Calculated properties

Task: estimate the PBE+D3(BJ) result for BiSbSeTe2 (space group Pm, monoclinic).
Answer: volume 30.6 Å³ per atom

Task: estimate the DFT (PBEsol) result for PdRu3 (space group Pm-3m, cubic).
Answer: volume 13.6 Å³ per atom

Q: What does PET-OMAD-S (machine-learned potential) give for NbW (space group Cmme, orthorhombic)?
A: The volume is 16.6 Å³ per atom.

Task: estimate the DFT (PBEsol) result for ScGaO3 (space group R-3, rhombohedral).
Answer: volume 10.6 Å³ per atom

Task: estimate the DFT (PBEsol) result for TiNbRuAl2 (space group I4mm, tetragonal).
Answer: volume 15.2 Å³ per atom

Q: What does PBE+U+D3(BJ) give for ordered Zn0.5Cd0.5Te0.5Se0.5 (space group Pmm2, orthorhombic)?
A: The volume is 28.4 Å³ per atom.

Task: estimate the PET-OMat-S (machine-learned potential) result for ordered Ba0.5Ca0.5F2 (space group R-3m, rhombohedral).
Answer: volume 17.3 Å³ per atom

Q: What does rigid-ion Morse (force field) give for spinel CoCr2O4 (space group Fd-3m) (remark: not the ground state)?
A: The volume is 10.5 Å³ per atom.
As measured, CoCr2O4 (Fd-3m) has a volume of 10.34 Å³/atom (diffraction).